[LDA] tetragonal ordered Na0.5Li0.5GaTe2 in I-4, #82: volume = 31 Å³ per atom
[PET-OMat-S (machine-learned potential)] orthorhombic Li2VAlO4 in Pmmn, #59: volume = 10 Å³ per atom
[PBE] trigonal ordered GaP0.5Sb0.5 in P3m1, #156: volume = 25 Å³ per atom
[PBE] LaIrGe3 in I4mm: volume = 20 Å³ per atom
[PBEsol] orthorhombic ScTaO4 in Cmmm, #65: volume = 12 Å³ per atom
[MACE-MPA-0+D3(BJ) (machine-learned potential)] GeP in C2/m: volume = 21 Å³ per atom; vs expt.: volume = 20.75 Å³/atom (90 K, diffraction)
[PBE] Ni2GeSi in P21/m: volume = 13 Å³ per atom
[PBE+D3(BJ)] ZrSnSe2S2 in P2/m: volume = 24 Å³ per atom
[Stillinger-Weber (force field)] HgZnSeTe in R3m: volume = 28 Å³ per atom
[PBEsol] NaI in Fm-3m: volume = 33 Å³ per atom; vs expt.: volume = 33.90 Å³/atom (diffraction)
[LDA] hexagonal CdZnPF in P-6m2, #187: volume = 17 Å³ per atom
[MACE-MPA-0 (machine-learned potential)] orthorhombic LiMgN: volume = 11 Å³ per atom